Simulation summary

| Formula | Symmetry | System | Theory | Result | measured |
|---|---|---|---|---|---|
| Ge₂TeS₂ | Cc | point defect In_Ge (4-fold site), sublattice concentration 1/12 | HSE06 | calculated widest gap in the density of states around EF 1.762 eV; calculated energy of the lowest unoccupied state relative to the highest occupied state 0.000 eV | - |
| HgTe | P3221 | Pt substituting for Hg, 1 in 12 | rev-vdW-DF2 | calculated widest gap in the density of states around EF 0.225 eV; calculated energy of the lowest unoccupied state relative to the highest occupied state 0.225 eV | undoped HgTe (F-43m): band gap = 0 eV (a semimetal, at an unstated temperature) |
| SnGe₉Si₂ | P4̄m2 | point defect Ge_Sn⁰, 48-site supercell | HSE06 | calculated widest gap in the density of states around EF 0.717 eV; calculated energy of the lowest unoccupied state relative to the highest occupied state 0.717 eV | - |
| CuNa₄KO₂Se | P4/mmm | point defect Sb_Se, sublattice concentration 1/4 | HSE06 | calculated widest gap in the density of states around EF 1.430 eV; calculated energy of the lowest unoccupied state relative to the highest occupied state 0.000 eV; total magnetic moment per cell 1 μB; maximum atom-resolved spin moment 0.493 μB | - |